Calculated properties

Calculations on orthorhombic Sn$_{2}$Co$_{2}$Cu (No. 51) with DFT (PBEsol) yield an a of 5.162 Å, a cell parameter along the b axis of 4.064 Å and a cell parameter along the c axis of 7.085 Å.

With DFT (PBEsol), we obtain for GeSb2Te4 (R-3m) (under +1.5% of biaxial strain in the (0001) plane (on the ordered crystal's own axes)) an a of 4.309 Å and a cell parameter along the c axis of 38.10 Å. Experimentally, unstrained GeSb2Te4 (R-3m) has a = 4.25, c = 41 Å (selected-area electron diffraction).

Calculations on trigonal Mg$_{2}$CaPAs (No. 156) with HSE06 hybrid DFT yield an a of 4.288 Å, a cell parameter along the c axis of 7.032 Å, a crystal density of 2.886 g/cm^3, a mean nearest-neighbor separation of 2.689 Å and a P–neighbour distance averaged over the 4 closest atoms of 2.598 Å.

Calculations on cubic Cu$_{3}$Ni (No. 221) with r2SCAN meta-GGA yield an a of 3.548 Å, a crystal density of 9.269 g/cm^3, a mean nearest-neighbor separation of 2.509 Å and a Ni–neighbour distance averaged over the 12 closest atoms of 2.509 Å.

Calculations on Fe substituting for V in alpha-V2O5 (Pmmn) (1 in 8) with r2SCAN meta-GGA yield an a of 3.536 Å, a cell parameter along the b axis of 11.51 Å, a cell parameter along the c axis of 4.318 Å, an average bond length at the dopant site (5 nearest neighbors) of 1.794 Å and a relative variation of the volume per atom of -1.464 %.

With r2SCAN meta-GGA, we obtain for In substituting for Zn (site 1 of 2) in Mg4Zn3O7 (R-3m) (11.1% In) an a of 3.020 Å, a cell parameter along the c axis of 51.88 Å, an average bond length at the dopant site (6 nearest neighbors) of 2.214 Å and a relative variation of the volume per atom of 3.024 %.

Calculations on a (0001)-oriented film of Hf$_{2}$Se (~12 Å thick) with DFT (PBEsol) yield an a of 3.399 Å, a mean nearest-neighbor separation of 2.696 Å and a vertical distance between the top and bottom atoms of 9.738 Å.

Calculations on a Ni substitutional on Ti (NiTi) (next to 9 Pd and 5 Ti) in tetragonal Pd$_{5}$Ti$_{3}$ (No. 123) (1 in every 12 substituted) with r2SCAN meta-GGA yield an a of 3.231 Å, a cell parameter along the c axis of 11.61 Å, an average bond length at the dopant site (14 nearest neighbors) of 2.891 Å and a relative variation of the volume per atom of -1.286 %.

Calculations on a Ge substitutional on Sb (GeSb) in tetragonal MnFrSb (No. 129) (1 in every 8 substituted) with r2SCAN meta-GGA yield an a of 4.759 Å, a cell parameter along the c axis of 9.417 Å, an average bond length at the dopant site (4 nearest neighbors) of 2.602 Å and a relative variation of the volume per atom of -0.989 %.

Calculations on orthorhombic EuSe$_{2}$ (No. 71) with DFT (PBEsol) yield an a of 4.137 Å, a cell parameter along the b axis of 5.711 Å, a cell parameter along the c axis of 13.05 Å, a crystal density of 6.677 g/cm^3, a mean nearest-neighbor separation of 2.712 Å and a mean Se NN distance of 2.628 Å.

With r2SCAN meta-GGA, we obtain for a Si substitutional on Sn (SiSn) in tetragonal Sn$_{2}$Zr$_{3}$Sc (No. 115) (1 in every 8 substituted) an a of 4.155 Å, a cell parameter along the c axis of 7.870 Å, an average bond length at the dopant site (9 nearest neighbors) of 2.881 Å and a relative variation of the volume per atom of -1.930 %.

Calculations on a Cr substitutional on Nb (CrNb) (4-fold site) in orthorhombic Nb$_{5}$Si$_{3}$ (No. 69) (1 in every 20 substituted) with r2SCAN meta-GGA yield an a of 9.250 Å, a cell parameter along the b axis of 9.257 Å, a cell parameter along the c axis of 11.91 Å, an average bond length at the dopant site (4 nearest neighbors) of 2.492 Å and a relative variation of the volume per atom of -1.033 %.

Calculations on tetragonal Y$_{2}$MgSe$_{3}$ (No. 139) with r2SCAN meta-GGA yield an a of 3.992 Å, a cell parameter along the c axis of 17.30 Å, a crystal density of 5.288 g/cm^3, a mean nearest-neighbor separation of 2.767 Å and a shortest interatomic distance of 2.696 Å.

With DFT (PBEsol), we obtain for NpSn3 (P4/mmm) an a of 4.589 Å and a cell parameter along the c axis of 4.528 Å.

Calculations on a Ca substitutional on Y (CaY) (14-fold site) in tetragonal InPd$_{4}$Y$_{5}$ (No. 123) (1 in every 20 substituted) with r2SCAN meta-GGA yield an a of 3.516 Å, a cell parameter along the c axis of 18.18 Å, an average bond length at the dopant site (14 nearest neighbors) of 3.297 Å and a relative variation of the volume per atom of 0.043 %.

Calculations on orthorhombic Fe$_{12}$Sc (No. 71) with r2SCAN meta-GGA yield an a of 4.754 Å, a cell parameter along the b axis of 8.366 Å and a cell parameter along the c axis of 8.366 Å.

Calculations on orthorhombic PdNiY$_{2}$As$_{2}$ (No. 26) with r2SCAN meta-GGA yield an a of 4.148 Å, a cell parameter along the b axis of 7.234 Å, a cell parameter along the c axis of 7.649 Å, a crystal density of 7.131 g/cm^3, a mean nearest-neighbor separation of 2.575 Å and a Ni–neighbour distance averaged over the 3 closest atoms of 2.329 Å.

Calculations on an Au substitutional on Ni (AuNi) in cubic NiCo$_{5}$S$_{8}$ (No. 216) (1 in every 4 substituted) with r2SCAN meta-GGA yield an a of 9.329 Å, an average bond length at the dopant site (4 nearest neighbors) of 2.351 Å and a relative variation of the volume per atom of 1.477 %.

With r2SCAN meta-GGA, we obtain for rock-salt CdSe an a of 5.691 Å.

With r2SCAN meta-GGA, we obtain for a S substitutional on Bi (SBi) in hexagonal BiK$_{3}$ (No. 194) (1 in every 6 substituted) an a of 6.140 Å, a cell parameter along the c axis of 10.91 Å, an average bond length at the dopant site (11 nearest neighbors) of 3.829 Å and a relative variation of the volume per atom of -1.421 %.

With r2SCAN meta-GGA, we obtain for Pb substituting for Nb in Ta2NbN3 (P-6) (1 in 6) an a of 5.257 Å, a cell parameter along the c axis of 2.962 Å, an average bond length at the dopant site (6 nearest neighbors) of 2.397 Å and a relative variation of the volume per atom of 3.230 %.

Calculations on a Zn substitutional on Ag (ZnAg) in triclinic Ag$_{2}$Au$_{10}$Ca (No. 2) (1 in every 4 substituted) with r2SCAN meta-GGA yield an a of 5.599 Å, a cell parameter along the b axis of 7.157 Å, a cell parameter along the c axis of 7.266 Å, an average bond length at the dopant site (10 nearest neighbors) of 2.743 Å and a relative variation of the volume per atom of -0.970 %.

Calculations on a Pd substitutional on Ag (PdAg) in orthorhombic SnAg$_{2}$Ba$_{5}$ (No. 69) (1 in every 8 substituted) with r2SCAN meta-GGA yield an a of 12.73 Å, a cell parameter along the b axis of 12.78 Å, a cell parameter along the c axis of 16.01 Å, a mean distance between the dopant and the closest atom of 2.877 Å and a relative variation of the volume per atom of -0.965 %.

With r2SCAN meta-GGA, we obtain for Al4B2As3Sb3 (Cm) an a of 17.45 Å, a cell parameter along the b axis of 3.955 Å, a cell parameter along the c axis of 7.998 Å and a cell angle beta (conventional cell) of 102.9 deg.